Compound & Space group & System & Method & Remark & Result & observed \\
\hline
Nb2AsP & Cm & -4.5% uniaxial strain along [100], other dimensions held & r2SCAN & - & average nearest-neighbour interatomic distance 2.518 Å; d$_{min}$(Nb–first shell) 2.464 Å; first-shell Nb bond distance (max.) 2.607 Å & - \\
Ta$_{2}$NbWC$_{4}$ (tantalum niobium tungsten carbide) & R3m & - & PBEsol & - & calculated E$_{gap}$ 0.00 eV & - \\
HfMo5N6 & C2/m & - & PBEsol & - & D$_{calc}$ 10.21 g/cc; average nearest-neighbour interatomic distance 2.155 Å; unit-cell parameter a 14.80 Å; unit-cell parameter b 2.877 Å; cell parameter along the c axis 5.672 Å; β (conventional cell) 90.14 ° & - \\
TiSiO$_{4}$ & F$\bar{4}$3m & cell parameters taken from ZrSiO$_{4}$ & r2SCAN & - & calculated E$_{gap}$ 3.83 eV & - \\
B-β SnCsI$_{3}$ & - & - & PBE & - & m$_{e}$* 0.13 mₑ & - \\
ZnTe (zinc telluride) & - & biaxially strained by +3.6% in the (001) plane, cell otherwise fixed & PBEsol+D3 & - & m$_{e}$* 0.05 mₑ & unstrained ZnTe (F-43m): electron mass 0.13 m_e \\
Sr3AlNbO7 & I4mm & - & PBE & doubtful: it includes the strain energy of another functional's geometry & E$_{form}$ -2.88 eV/atom & - \\
GeBiSbTe4 & R-3m & -1% uniaxial strain along [1-100] & rVV10 & - & m$_{e}$* 0.10 mₑ & - \\
Cd6S5Se & P3m1 & - & PBE+rVV10L & - & direction-averaged hole mass m$_{h}$ (harmonic mean) 0.339 mₑ & - \\
InB$_{2}$N$_{3}$ & P$\bar{6}$m2 & - & rev-vdW-DF2 & - & N(E) within ~0.4 eV of E$_{F}$ 0.323 states/eV per atom & - \\
Na$_{3}$Sb (sodium antimonide) & Pmm2 & pressurized to 2 GPa & LAK & doubtful & N(E) within ~0.2 eV of E$_{F}$ 0.180 states/eV per atom; Fermi velocity averaged over the Fermi surface 7.726 10⁵ m/s & - \\
CoCu3Al4 & P3m1 & - & PBE & - & N(E) within ~0.2 eV of E$_{F}$ 0.530 states/eV per atom; DOS spin polarization near E$_{F}$ -23.24 %; maximum site-projected spin moment 1.050 μB & - \\
wurtzite ZnSe & P63mc & - & PBE & - & C33 111.8 GPa; C44 22.62 GPa; VRH Poisson's ratio 0.296; polycrystalline longitudinal sound velocity 4.275 km s⁻¹; transverse acoustic velocity v$_{T}$ in polycrystalline form 2.303 km s⁻¹; Debye temperature from elastic constants 266.6 K & ZnSe (F-43m): Poisson's ratio 0.28 (polycrystal, CVD), longitudinal speed of sound 4.58 km/s, transverse speed of sound 2.46 km/s, Debye temperature 276 K (calorimetric, T→0 limit from published cryogenic heat capacities) \\
InGa$_{2}$AsSb$_{2}$ & P3m1 & - & r2SCAN+SOC & doubtful: it includes the strain energy of another functional's geometry & E$_{form}$ -0.23 eV/atom & - \\
Nb$_{2}$CoAlS$_{2}$ (niobium cobalt aluminum sulfide) & Pm & - & PBE & - & N(E) within ~0.2 eV of E$_{F}$ 0.386 states/eV per atom & - \\
ScCuSTe & Pmm2 & -2% uniaxial strain along [001] & PBEsol & - & calculated E$_{gap}$ 0.00 eV & - \\